First-principles data

Formula & Symmetry & System & Theory & Remark & Result & experiment \\
\hline
Na$_{2}$Li$_{4}$UO$_{6}$ & #164 & - & PBEsol+U+D3(BJ) & doubtful & average electron effective mass 1.17 m₀ & - \\
K$_{6}$Fe$_{2}$O$_{5}$ & #8 & +1.6% axial strain in the [001] direction & PBEsol+U & - & magnetic moment per atom 0.00 μB per atom & - \\
α-TeO2 & P41212 & -1% uniaxial strain along [001] & r2SCAN & - & atomic volume 14.8 Å³ per atom & unstrained TeO2 (P41212): volume = 14.66 Å³/atom (diffraction) \\
BeMgGe$_{2}$P$_{4}$ & #82 & - & PET-OMAD-S (machine-learned potential) & without LO-TO splitting & ω$_{max}$(Γ) 538 cm^-1 & - \\
Co$_{4}$Cu & #87 & - & MVS & - & magnetic moment per atom 1.47 μB per atom & - \\
SnSi$_{6}$C$_{3}$Ge$_{4}$ & #8 & -1.5% axial strain in the [100] direction & r2SCAN & - & D(E) averaged from about 0.4 eV below to about 0.4 eV above E$_{F}$ 0.156 states/eV per atom & - \\
Ba$_{2}$CdZnO$_{2}$S$_{2}$ & #156 & - & TASK & doubtful & hole eff. mass (directional harmonic avg.) 2.453 m₀ & - \\
BaEuAg$_{2}$Cu$_{2}$Ge$_{4}$ & #21 & - & PBEsol & - & atomic volume 19.7 Å³ per atom & - \\
C$_{24}$H$_{56}$BiI$_{9}$N$_{4}$ & #2 & +1.5% axial strain in the [010] direction & HISS & - & calculated direct gap E$_{g}$,dir 3.170 eV; hole eff. mass (directional harmonic avg.) 2.908 m₀ & unstrained C24H56BiI9N4 (P-1): optical gap = 1.58 eV (absorption onset) \\
MgPb$_{5}$Se$_{2}$Te$_{4}$ & #156 & - & PBEsol & - & lowest optical-branch frequency at the BZ center (negative for an imaginary mode) 15.95 cm^-1 & - \\
Cs2SnBr4I2 & I4/mmm & - & r2SCAN & - & average electron effective mass 0.36 m₀ & - \\
Fe$_{4}$PtPd$_{3}$ & #12 & - & SevenNet-0 (machine-learned potential) & - & enthalpy of formation -0.13 eV per atom & - \\